NaTlAg2Te2 [P-3m1, trigonal]
functional: WC
heat of formation: -0.3 eV per atom

Sn2PbSi5 [P-42m, tetragonal], uniaxial [001] strain of -0.75%
functional: r2SCAN+SOC
mean atomic volume: 26 Å^3/atom

ordered Mg0.5Zn0.5O [P-4m2, tetragonal], +2% (001) biaxial strain
functional: PET-OMat-S (machine-learned potential)
elastic strain energy: 3.338 meV atom⁻¹
direction-averaged in-plane stress σip (positive for tension): 2.173 GPa

RaCu2Cl6 [Immm, orthorhombic]
functional: hybrid DFT (HSE06)
remark: doubtful: it relaxed to a cell whose proportions differ from the given one's by over 8%
mean atomic volume: 26 Å^3/atom

wurtzite MgO [P63mc, hexagonal]
functional: BEEF-vdW
mean atomic volume: 12 Å^3/atom
measured: MgO (Fm-3m): volume = 9.33 Å³/atom (diffraction)

Ba4SrTe5 [R-3m]
functional: PET-OMat-S (machine-learned potential)
bulk modulus: 29 GPa

PrInSe2 [Amm2, orthorhombic]
functional: DFT (r2SCAN)
magnetization M: 0.5 μB/atom

TaPt [Amm2, orthorhombic]
functional: OFR2
near-Fermi-level density of states (DOS, window half-width ≈ 0.2 eV): 0.813 states/eV per atom

Ca4AuZn [P4/mmm]
functional: PET-OMat-S (machine-learned potential)
Voigt–Reuss–Hill shear modulus: 15.10 GPa
Young's modulus (Voigt–Reuss–Hill average): 38.15 GPa
elastic stiffness coefficient c11: 49.24 GPa
elastic stiffness coefficient c12: 15.56 GPa
elastic stiffness coefficient c13: 18.25 GPa
elastic stiffness coefficient c33: 39.63 GPa

Pb3MgS4 [Amm2]
functional: DFT-PBEsol
electron band mass: 0.17 m_0

LaCu2BiO2Se2 [P4mm, tetragonal], +1.5% (100) biaxial strain
functional: DFT (r2SCAN)
lowest ω_opt(Γ) (< 0 if imaginary): 30.64 cm^-1

LuSc3C2F4 [Cm, monoclinic]
functional: rVV10
mean atomic volume: 14 Å^3/atom

Be2Zn2TeSe3 [Pm, monoclinic], +1% (100) biaxial strain
functional: hybrid DFT (HSE06)
calculated band-gap energy: 2.3 eV

HfAgNiCu [Pmmm, orthorhombic]
functional: MS-PBEl
mean atomic volume: 15 Å^3/atom

CoGe2 [Cmce, orthorhombic], -1.5% (100) biaxial strain
functional: DFT-PBEsol
lowest ω_opt(Γ) (< 0 if imaginary): 116.7 cm^-1

Na4RaP2 [R-3m, rhombohedral]
functional: hybrid DFT (HSE06)
heat of formation: -0.5 eV per atom

Y3GaO6 [R3]
functional: BLYP
remark: doubtful: it includes the strain energy of another functional's geometry
heat of formation: -3.2 eV per atom

LuScIn2N4 [Cmmm, orthorhombic]
functional: hybrid DFT (HSE06)
mean atomic volume: 12 Å^3/atom

Mg3BN3 [P4/mmm]
functional: optB88-vdW
bulk modulus: 111 GPa

Ba2Zn4Bi3P [C222, orthorhombic]
functional: r2SCAN+SOC
near-Fermi-level density of states (DOS, window half-width ≈ 0.4 eV): 0.283 states/eV per atom

ordered Zr0.5Ti0.5C [Pmmn, orthorhombic]
functional: rev-vdW-DF2
mean atomic volume: 12 Å^3/atom

Mg2HgZnSe4 [R3m, rhombohedral]
functional: DFT-PBEsol
mean atomic volume: 26 Å^3/atom

β-PbO2 [P42/mnm, tetragonal], +1% (110) biaxial strain
functional: DFT (r2SCAN)
(110) out-of-plane strain: -0.408 %

HgCd2S2Se [Imm2, orthorhombic]
functional: DFT (r2SCAN)
transverse elastic wave velocity in the polycrystal: 1.621 km/s
Debye characteristic temperature from elastic data: 181.9 K

TiTaHfRu3 [P3m1, trigonal]
functional: DFT-PBEsol
bulk modulus: 239 GPa

HfVW [P4/nmm, tetragonal]
functional: DFT-PBEsol
bulk modulus: 171 GPa

spinel MgAl2Se4
functional: PET-OMAD-S (machine-learned potential)
mean atomic volume: 22 Å^3/atom

LiZn2AlS4 [I-42m, tetragonal]
functional: PET-MAD-S 1.6+D3(BJ) (machine-learned potential)
remark: without LO-TO splitting
highest phonon wavenumber at q = 0 (without LO–TO splitting): 438 cm^-1

ZrSn2S5Se [P3m1, trigonal], -0.8% (0001) biaxial strain
functional: DFT (LDA)
elastic strain energy: 1.433 meV atom⁻¹
direction-averaged in-plane stress σip (positive for tension): -1.332 GPa

AcOH [R-3m, rhombohedral]
functional: r2SCAN+D3(BJ)
calculated direct gap Eg,dir: 3.943 eV

In2O3 [Pnma, orthorhombic]
functional: vdW-DF2
calculated band-gap energy: 0.0 eV
measured: In2O3 (bixbyite): band gap = 2.7 eV (approximate, at zone centre, ARPES)

In4GaAl3As8 [P-4m2, tetragonal], keeping the In4GaAl3Sb8 lattice
functional: BLYP
calculated band-gap energy: 0.0 eV